YbZn2As2 (P-3m1): theory against experiment

### Lattice constant c
| source | value | notes |
|---|---|---|
| r²SCAN | 6.815 Å | calculated |
| measured | 6.961 Å | powder, Guinier X-ray diffraction |

### Lattice constant a
| source | value | notes |
|---|---|---|
| r²SCAN | 4.155 Å | calculated |
| measured | 4.16 Å | powder, Guinier X-ray diffraction |